MnFeInGa (Pmmm) / r2SCAN+SOC / calculated VBM–CBM gap: 0.00 eV
AlB3As4 (R3m) / HSE06 / calculated VBM–CBM gap: 0.62 eV
anticotunnite Li2O, -2.4% (001) biaxial strain / PBE0 / calculated VBM–CBM gap: 8.54 eV [experimental value: unstrained Li2O (Fm-3m): band gap 8.0 eV]
monoclinic Y4GeO8 (C2/m) / HSE06 / calculated VBM–CBM gap: 4.53 eV
orthorhombic Ta2O5 (Cmmm), initial space group P2/m / revTPSS / calculated VBM–CBM gap: 2.27 eV [experimental value: Ta2O5 (phase not stated): band gap 4.0 eV (n-type)]
Nb2VRh (P4/mmm), +1.5% biaxial strain in the (001) plane / WC / calculated VBM–CBM gap: 0.00 eV
orthorhombic BiNbO4 (Cmc21) / DD-r2SCANH / calculated VBM–CBM gap: 4.04 eV [experimental value: BiNbO4 (Pnna): optical gap 3.08 eV (at an unstated temperature, by diffuse reflectance, on a polycrystal)]
monoclinic NiPt2Au9 (C2/m), +3% equibiaxial strain in (001), other strain components zero / r2SCAN / calculated VBM–CBM gap: 0.00 eV
Hg2Cd3S5 (R3m), on the lattice of Hg2Zn3S5 / HSE06 / calculated VBM–CBM gap: 1.49 eV
monoclinic Pb2Ti3O8 (C2/m), +1% (010) biaxial strain / SCAN0 / calculated VBM–CBM gap: 3.98 eV
tetragonal Ga4BAs5 (I-4m2), -1% [100] uniaxial strain / HSE06 / calculated VBM–CBM gap: 1.16 eV
tetragonal AuIn5 (P4/mmm) / WC / calculated VBM–CBM gap: 0.00 eV
SrCaNI (P63mc) / v2-sregTM / calculated VBM–CBM gap: 2.23 eV
MgZnSi (F-43m), on the lattice of MgZnGa / AM05 / calculated VBM–CBM gap: 0.00 eV
rhombohedral AgNO3 (R-3c) / HSE06 / calculated VBM–CBM gap: 0.00 eV
rhombohedral In3GaAlP5 (R3m) / PBE0+SOC / calculated VBM–CBM gap: 2.18 eV